According to DFT (r2SCAN), TaNbWMn in F-43m has a net moment of 0.17 μB per atom.
According to DFT (r2SCAN), LiBaNpF8 in I-4 has a net moment of 0.18 μB per atom.
At the DFT (r2SCAN) level, YCo3 in Pmmn shows a net moment of 0.00 μB per atom. Experimentally, YCo3 (R-3m) has a saturation moment per atom of 0.3125 μB (polycrystal, 4.2 K, magnetisation isotherms to 10 T).
According to r2SCAN+U, MgNiCoF6 in P-31c has a net moment of 0.11 μB per atom.
According to DFT (r2SCAN), Ni5Pt7 in Pmmm has a net moment of 0.53 μB per atom.
At the DFT (r2SCAN) level, Y8RhZn2 in C2/m shows a net moment of 0.03 μB per atom.
According to DFT (r2SCAN), Sr4Zn3Ga in Pmm2 has a net moment of 0.09 μB per atom.
According to DFT (r2SCAN), Sc4FeAg in C2/c has a net moment of 0.00 μB per atom.
According to r2SCAN+U, CoRh2GeO6 in R3 has a net moment of 0.30 μB per atom.
At the DFT (r2SCAN) level, HfTiMn2 in Fm-3m shows a net moment of 0.89 μB per atom.
At the DFT (r2SCAN) level, Cu3O4 in P2_1/c shows a net moment of 0.11 μB per atom.
According to DFT (r2SCAN), FePt6Zn5 in Immm has a net moment of 0.00 μB per atom.
At the DFT (r2SCAN) level, Y5In2Bi in I4/mcm shows a net moment of 0.27 μB per atom.
According to DFT (r2SCAN), V6ZnGa in Amm2 has a net moment of 0.00 μB per atom.
According to r2SCAN+U, La2CrSbO7 in Imma has a net moment of 0.27 μB per atom.
According to DFT (r2SCAN), NbV5Ru6 in Cmmm has a net moment of 0.41 μB per atom.
According to r2SCAN+U+rVV10, TlMnSnBr6 in P312 has a net moment of 0.00 μB per atom.
According to r2SCAN+rVV10, Li3TlPa2Se6 in C2/m has a net moment of 0.00 μB per atom.
At the r2SCAN+U level, CaFeO3 in R-3c shows a net moment of 0.80 μB per atom.
According to r2SCAN+U, Li2CrV(P2O7)2 in P1 has a net moment of 0.23 μB per atom.
According to DFT (r2SCAN), Ti3Rh in Immm has a net moment of 0.00 μB per atom.
At the DFT (r2SCAN) level, VCo3Ni4 in I4/mmm shows a net moment of 0.82 μB per atom.
At the DFT (r2SCAN) level, Nb3V8Al in P3m1 shows a net moment of 0.00 μB per atom.
According to DFT (r2SCAN), Ti4ZnAl3 in P4/mmm has a net moment of 0.00 μB per atom.